vacancy-ordered double perovskite Rb2TeBr6 in Fm-3m | DFT-r2SCAN | average volume per atom 35.7 Å³/atom
TlInP2Se6 in P-1 | DFT-r2SCAN | E_f -0.38 eV atom⁻¹
AuCu3-type LaPd3 | HSE06+D3 | E_f -1.02 eV atom⁻¹
Ni2Mo3O8 in P63mc | revPBE+D3 (remark: D3 may have made this false) | average volume per atom 11.1 Å³/atom
eta-AuSn4 in Ccce | PET-OMATPES (a learned potential that was trained on r2SCAN), at its own relaxed structure and not DFT's | average volume per atom 25.6 Å³/atom; vs lab value: AuSn4 (Aea2): volume = 24.84 Å³/atom (diffraction)
TlCl in Pm-3m | vdW-DF2 | B_0 24 GPa; vs lab value: bulk modulus = 24 GPa (adiabatic)
LiBa4Ga5Se12 in P-421c | BLYP | E_f -1.27 eV atom⁻¹
ZnO | optB88-vdW | isotropic shear modulus 40.9 GPa | tensile modulus (isotropic) 111 GPa | polycrystalline Poisson's ratio ν 0.363 | C11 193 GPa | C12 114 GPa | C13 99.6 GPa; vs lab value: shear modulus = 44.2 GPa, Young's modulus = 123 GPa, Poisson's ratio = 0.36 (polycrystal, 298 K), C11 = 208.8 GPa (wurtzite), C12 = 121.1 GPa (zincite, single crystal, 298 K), C13 = 105.1 GPa (zincite, single crystal, 298 K)
SmPO4 in P21/c | DFT (LDA) | optical dielectric constant 3.59
BaAl4Se7 in Pc | DFT-HSE06 | calculated electronic band gap 3.47 eV
monoclinic GaTe in C2/m | r2SCAN+D3 | ε(0) 10.6; vs lab value: static permittivity = 9.7 (along c)
CdIn2S4 in Fd-3m | PBE0 | average volume per atom 23.1 Å³/atom; vs lab value: volume = 22.48 Å³/atom (diffraction)
Sn4As3 in R-3m | DFT-PBEsol | a 4.083 Å | c-axis lattice parameter 35.860 Å; vs lab value: a = 4.087, c = 36.045 Å (X-ray diffraction)
zinc-blende AgI | HSE06+D3 | calculated minimum direct band gap 2.49 eV; vs lab value: band gap = 2.85 eV (γ)
B1 RbI | vdW-DF3-opt2 | calculated electronic band gap 3.71 eV; vs lab value: band gap = 6.1 eV (rocksalt)
BiSbTeSe2 in R3m | HSE06+D3 | average volume per atom 27.8 Å³/atom
scheelite SrWO4 in I41/a | revPBE | highest vibrational frequency at Γ including longitudinal-transverse optical splitting 893 cm⁻¹
CdI2-type ZrSe2 | DFT-r2SCAN | E_f -1.58 eV atom⁻¹
orthorhombic CaCl2 in Pnnm | PET-OMATPES (a learned potential that was trained on r2SCAN), at its own relaxed structure and not DFT's | E_f -2.73 eV atom⁻¹; vs lab value: formation enthalpy = -795.7 kJ/mol (298 K, experimental value from the JANAF tables)
CrOCl in Pmmn | DFT-HSE06 | a 3.188 Å | lattice parameter b 3.860 Å | c-axis lattice parameter 8.748 Å; vs lab value: a = 3.179 Å (on the paper's own axes)
Heusler Fe2VSn | DFT-PBEsol | E_f -0.07 eV atom⁻¹
pyrite FeS2 in Pa-3 | vdW-DF2 | E_f -0.45 eV atom⁻¹; vs lab value: formation enthalpy = -178.2 kJ/mol (pyrite, 298 K)
Fe2P-type Pd2Si | optB88-vdW | magnetization M 0.00 Bohr magnetons per atom
Cs2Ag2TiS4 in P42/mcm, on the r2SCAN+rVV10 structure | r2SCAN+rVV10 with independent particles and HSE06's gap, where absorption reaches 1 per μm (remark: by direct transitions alone, 0.62 eV above the indirect gap) | calculated optical gap 3.01 eV; vs lab value: optical gap = 2.44 eV (at an unstated temperature, from optical measurements)